{"formula": "tetragonal UPdAs2", "sg": "P4/nmm", "xc": "optB88-vdW", "mean density of states in a window of roughly ±0.2 eV centred on EF [states/eV per atom]": 1.259, "spin polarization near the Fermi level [%]": 74.22, "maximum local spin moment [μB]": 1.348, "lab value": "ordered moment = 1.69 μB (for U, 8.7 K, neutron diffraction)"}